DFT results

Ag3Pb intermetallic [Pm-3m] by DFT (PBE) → transverse acoustic velocity vT in polycrystalline form 1.171 km s⁻¹, elastic-constant Debye temperature TD 143.8 K
ordered In0.5Al0.5P [P3m1], on the lattice of GaAlP2 by PBE0@PBE → theoretical band-gap energy 2.68 eV [expt.: In0.5Al0.5P (alloy, F-43m): smallest direct gap = 2.61 eV (film, 6e+17 carriers per cm³, p-type cladding layer in laser structure, photoreflectance)]
sphalerite (zinc sulphide), -1% biaxial strain in the (001) plane by DFT (PBEsol) → cell volume per atom 19.0 Å³/atom [expt.: unstrained ZnS (F-43m): volume = 20.51 Å³/atom (diffraction)]
Li2PtAl [F-43m] by PET-OMAD-S (machine-learned potential) → longitudinal acoustic velocity (polycrystalline average) 4.336 km s⁻¹, transverse acoustic velocity vT in polycrystalline form 2.278 km s⁻¹, elastic-constant Debye temperature TD 319.0 K
fluorite calcium fluoride by DFT (PBEsol) → directionally averaged hole effective mass (harmonic mean) 1.906 m0
Na2Te [Fm-3m], -1% uniaxial strain along [001] by DFT-LDA → cell volume per atom 30.3 Å³/atom [expt.: unstrained Na2Te (Fm-3m): volume = 32.60 Å³/atom (diffraction)]
c-boron phosphide by DFT (PBE) → longitudinal acoustic velocity (polycrystalline average) 11.32 km s⁻¹, transverse acoustic velocity vT in polycrystalline form 7.419 km s⁻¹, elastic-constant Debye temperature TD 1065 K [expt.: Debye temperature = 1025 K (zincblende)]
Hg2TeS [P-4m2] by r2SCAN meta-GGA → enthalpy of mixing ΔH_mix from the F-43m end members HgTe and HgS 31.55 meV per atom
indium gallium nitride (In2GaN3) [P-3m1] by PET-MAD-S 1.6 (machine-learned potential) → cell volume per atom 11.5 Å³/atom
B2NP [P-4m2] by r2SCAN meta-GGA → ΔEf -0.36 eV atom⁻¹
zinc-blende BeSe [F-43m] by DFT (PBEsol) → cell volume per atom 17.0 Å³/atom
antifluorite lithium telluride [Fm-3m] by r2SCAN meta-GGA → cell volume per atom 23.1 Å³/atom [expt.: volume = 22.93 Å³/atom (diffraction)]
sphalerite zinc telluride, +1% biaxial strain in the (001) plane by DFT (PBEsol) → longitudinal acoustic velocity (polycrystalline average) 3.793 km s⁻¹, transverse acoustic velocity vT in polycrystalline form 2.053 km s⁻¹, elastic-constant Debye temperature TD 224.3 K [expt.: unstrained ZnTe (F-43m): longitudinal speed of sound = 3.8 km/s (298 K); unstrained ZnTe (cubic, F-43m): Debye temperature = 225 K (single crystal)]
B4 zinc(II) oxide by r2SCAN meta-GGA → directionally averaged hole effective mass (harmonic mean) 0.553 m0 [expt.: hole mass = 0.59 m_e (wurtzite, single value)]
tetragonal barium peroxide [I4/mmm], -2.4% biaxial strain in the (001) plane by r2SCAN meta-GGA → cell volume per atom 16.0 Å³/atom [expt.: unstrained BaO2 (I4/mmm): volume = 16.52 Å³/atom (diffraction)]
ordered Cd0.5Zn0.5S0.5Se0.5 [P3m1] by DFT-LDA → theoretical smallest valence-to-conduction band gap at the same k-point 1.105 eV [expt.: Cd0.5Zn0.5S0.5Se0.5 (wurtzite, P63mc): band gap = 2.43 eV (film, 300 K, optical transmission)]